DFT results

When mitrofanovite Pt3Te4 in R-3m (+1% biaxial strain in the (0001) plane) is calculated with r²SCAN+rVV10, the calculated band-gap energy is 0.00 eV. When unstrained Pt3Te4 (trigonal layered mitrofanovite, R-3m) is measured, the band gap is 0 eV (metallic, no gap). When MoMnNi2 in Pmmm is calculated with PBEsol (remark: not the ground state), the calculated band-gap energy is 0.00 eV. When Cd1 Te1 (uniaxial strain ε = +1% along [111]) is calculated with WC, the calculated band-gap energy is 0.58 eV. Measurements on unstrained Cd1 Te1 (sphalerite, F-43m) find a band gap of 1.5 eV (at Γ). We ran LDA on Mo1 S4 W1 in P-6m2, No. 187 (ε_biax = +2% in the (0001) plane) and found that its calculated band-gap energy is 0.56 eV. When unstrained Mo1 S4 W1 (alloy, P63/mmc) is measured, the band gap is 1.4 eV (photoluminescence at ambient conditions). We ran rev-vdW-DF2 on Bi2 Pb1 Si1 in R3m, No. 160 (constrained to the PbSiSb2 lattice) and found that its calculated band-gap energy is 0.00 eV. When Sn2Pb3Si3 in P3m1 (at 2 GPa) is calculated with r2SCAN, the calculated band-gap energy is 0.00 eV. We ran rev-vdW-DF2 on Ge1 Sb3 Sc1 Te7 in P3m1, No. 156 and found that its calculated band-gap energy is 0.40 eV. When In2 N1 P1 in P-4m2, No. 115 is calculated with r2SCAN, the calculated band-gap energy is 0.00 eV.